Computed values

K3VO4 (space group I-42m), no spin | DFT-r2SCAN | mean atomic volume 18.5 Å3/atom [measured: K3VO4 (I-42m): volume = 17.82 Å³/atom (diffraction)]
NaCHN4·H2O (space group Pmma), scheme: MBD-FI, parts: layers | HSE06+MBD-FI (on r2SCAN+rVV10's structures) (remark: unreliable with an alkali metal) | exfoliation energy E_exf from HSE06 with the MBD-FI dispersion correction 52.9 meV Å⁻²